We ran r2SCAN+rVV10 on orthorhombic intermetallic IrAg (#65) and found that its electronic density of states near the Fermi level (within about 0.2 eV) is 0.966 states/eV per atom and its mean Fermi speed is 4.123 10⁵ m/s.
We ran PBEsol on rhombohedral Al₅P₃N₂ (#160) (remark: doubtful: it includes the strain energy of another functional's geometry) and found that its heat of formation is -0.63 eV per atom.
When orthorhombic tungsten vanadium oxide (WVO₄) (#65) is calculated with MACE-MPA-0 (machine-learned potential) (remark: doubtful: it relaxed to a cell whose proportions differ from the given one's by over 8%), the K0 is 186 GPa.
We ran PBE+D3(BJ) on 1T-TiSe2 (P-3m1) and found that its electronic density of states near the Fermi level (within about 0.2 eV) is 0.314 states/eV per atom, its mean Fermi speed is 4.187 10⁵ m/s, its Drude plasma energy ħω_p averaged over directions is 2.789 eV, its ab-plane unscreened plasma frequency is 3.078 eV, its ⟨ρλ⟩ (orientational average) is 30.66 10⁻¹⁶ Ω m² and its ab-plane ρ × λ is 25.28 10⁻¹⁶ Ω m². Experimentally, it has a plasma energy of 0.992 eV (single crystal, in the basal plane, 300 K, Drude-Lorentz fit to infrared reflectance).
When Pb2GeSiO8 (Cmm2) is calculated with LAK (remark: doubtful: it includes the strain energy of another functional's geometry), the heat of formation is -1.56 eV per atom.
When a 2D sheet of WTaS₂Se₂ (+1.6% uniaxial strain in its plane, at right angles to a shortest lattice vector) is calculated with PBE+SOC (remark: doubtful), the work function is 5.51 eV.
When orthorhombic intermetallic Cu₆AlSn (#25) is calculated with SevenNet-0 (machine-learned potential), the lowest Γ-point phonon frequency excluding acoustic modes (imaginary reported as negative) is 72.85 cm^-1.
We ran HSE06 on cubic lithium scandium indium iodide (Li₂ScInI₆) (#225) and found that its theoretical lowest direct band-gap energy E_dir is 2.540 eV.
We ran r²SCAN on orthorhombic tantalum niobium vanadium oxide (Ta₂NbVO₁₀) (#25) and found that its reciprocal of the direction-averaged inverse hole effective mass is 2.340 m_0.
We ran PBE on Fe23B3C3 (R3m) and found that its mean atomic volume is 10.1 Å³/atom.
We ran PBEsol on orthorhombic SnGeSi₂O₈ (#44) (+2% biaxial strain in the (010) plane) and found that its theoretical lowest direct band-gap energy E_dir is 2.025 eV.
When HfNb2TiSi8 (Amm2) is calculated with PBEsol, the mean atomic volume is 14.8 Å³/atom.
When GeSc2Se2Te2 (I-4m2) is calculated with MACE-MPA-0 (machine-learned potential), the mean atomic volume is 26.7 Å³/atom.
We ran PBEsol on tetragonal rubidium silver copper bromide (RbAgCuBr₄) (#119) and found that its electronic density of states near the Fermi level (within about 0.4 eV) is 0.197 states/eV per atom.
We ran PBE+D3(BJ) on rhombohedral aluminum oxide (Al₂O₃) (#148) (-1% uniaxial strain along [0001]) and found that its electron effective mass m* is 0.39 m_0.
We ran PBEsol on rhombohedral sodium manganese vanadium oxide (Na₂Mn₃VO₈) (#166) (at 4 GPa) and found that its volume change is -2.721 %.
We ran PBE on Ba2HfMnO6 (P4/mmm) (remark: not the ground state; doubtful) and found that its electronic density of states near the Fermi level (within about 0.2 eV) is 0.241 states/eV per atom and its near-EF spin polarization is 72.12 %.
We ran PBEsol on SbBiN2O (Cc) (+5.4% shear strain between [010] and [001]) and found that its strain energy is 3.640 meV per atom and its shearing stress is 1.219 GPa.
We ran PBEsol on trigonal copper gallium aluminum oxide (Cu₂GaAlO₄) (#164) (remark: doubtful) and found that its reciprocal of the direction-averaged inverse hole effective mass is 4.110 m_0.
When monoclinic HZO (HfZrO₄) (#7) (-0.5% biaxial strain in the (010) plane) is calculated with vdW-DF2, the mean atomic volume is 12.4 Å³/atom.
When rhombohedral yttrium orthoaluminate (YAlO₃) (#167) is calculated with PBEsol, the reciprocal of the direction-averaged inverse hole effective mass is 0.924 m_0.
We ran PBE on tetragonal scandium vanadium iridium carbide (Sc₂VIr₅C₂) (#127) and found that its mean atomic volume is 13.5 Å³/atom.
We ran rev-vdW-DF2 on hexagonal molybdenum diboride (MoB₂) (#194) and found that its electronic density of states near the Fermi level (within about 0.2 eV) is 0.217 states/eV per atom.
We ran LDA on trigonal ReVS₂Se₂ (#156) and found that its net spin moment is 0.00 μB/atom.
We ran PBEsol on monoclinic cadmium copper oxide (CdCu₃O₄) (#6) (+1.2% biaxial strain in the (001) plane) and found that its cell parameter a is 5.241 Å, its unit-cell edge length b is 3.345 Å, its unit cell dimension c is 5.464 Å, its mass per unit volume is 6.422 g/cm3, its average nearest-neighbor distance is 1.943 Å and its shortest O–neighbor distance in the first coordination shell is 1.867 Å.
We ran vdW-DF-C09 on CuAu-I ordered GaInAs₂ (+1.5% biaxial strain in the (001) plane, other dimensions held) (remark: without LO-TO splitting) and found that its ω_max(Γ) is 227 cm^-1.
We ran B3LYP on rhombohedral AlGaPSb (#160) (-1% biaxial strain in the (0001) plane) and found that its theoretical lowest direct band-gap energy E_dir is 1.433 eV.
When trigonal magnesium cadmium zinc oxide (MgCdZnO₃) (#156) is calculated with SevenNet-0 (machine-learned potential), the mean atomic volume is 11.1 Å³/atom.
We ran r²SCAN on rhombohedral lead titanium sulfide (PbTiS₃) (#160) (remark: doubtful: it includes the strain energy of another functional's geometry) and found that its heat of formation is -1.01 eV per atom.
When tetragonal Zn₄ZrP₂Bi₂ (#123) is calculated with LAK, the electronic density of states near the Fermi level (within about 0.2 eV) is 0.268 states/eV per atom.
When a 2D sheet of Cr₃InO₄Cl₄ (+0.75% biaxial strain in its plane) is calculated with PBE, the net spin moment is 0.75 μB/atom.
We ran SevenNet-l3i5+D3(BJ) (machine-learned potential) on rhombohedral BiSbSe₃ (#160) and found that its lowest Γ-point phonon frequency excluding acoustic modes (imaginary reported as negative) is 43.76 cm^-1.